First-principles data

* rhombohedral IrPd (#166), (11-20) surface plane, film thickness 6.8 Å: PBEsol work function 4.92 eV
* NiCu2Al4 (R3m), (11-20) surface, 5.5 Å film: EAM (force field) surface energy 1.27 J/m²
* antifluorite lithium selenide, (1 1 1) surface plane, film thickness 3.4 Å: PBE0@PBE ionization energy 5.73 eV
* orthorhombic zirconium disulfide (#29), (1 0 0) surface plane, film thickness 9.6 Å: optB88-vdW ionization energy 4.59 eV; vs experimental value: ZrS2 (P-3m1): ionisation energy 6.9 eV (single crystal, (001) face, photoemission threshold)
* cadmium telluride: PBE volume 36.3 Å³ per atom; vs experimental value: volume 34.01 Å³/atom (diffraction)
* NbMoO4, two-dimensional crystal: PBEsol work function 7.39 eV
* θ-Al2O3 (C2/m), (100) surface, 17.2 Å film: PBE+D3 electron affinity 2.50 eV; vs experimental value: Al2O3 (phase not stated): electron affinity 1.35 eV
* trigonal ZrTa2C3 (#164), neutral Ta-on-Zr antisite, simulation box of 24 atoms: LDA density of states within about 0.4 eV of the Fermi level 0.310 states/eV per atom
* tetragonal NiCu3Al4 (#123): LDA density of states within about 0.4 eV of the Fermi level 0.243 states/eV per atom
* anosovite-type tantalum(V) nitride, (0 0 1) surface plane, film thickness 5.1 Å: LDA ionization energy 5.27 eV; vs experimental value: Ta3N5 (orthorhombic, Cmcm): ionisation energy 6.2 eV (nanostructure, UPS)
* bcc iron (#229): LDA density of states within about 0.2 eV of the Fermi level 1.028 states/eV per atom, mean Fermi velocity 3.953 10⁵ m/s, spin polarisation near the Fermi level 42.82 %, largest spin moment on one atom 2.108 μB; vs experimental value: ordered moment 2.2 μB (bcc, for Fe, 0 K, neutron diffraction)
* P-gold(I) bromide, Pt-for-Au substitution, site fraction 1/16: PBE+D3(BJ) lattice constant a 4.142 Å, lattice constant c 12.53 Å, mean distance from the doped site to its 2 nearest neighbours 2.437 Å, change in volume per atom -1.655 %